DFT results

1. cubic BaZrO3 (Pm-3m): GW (G₀W₀@LDA) computed energy band gap 4.9 eV [measured: band gap = 5.0 eV (perovskite, powder, optical spectroscopy)]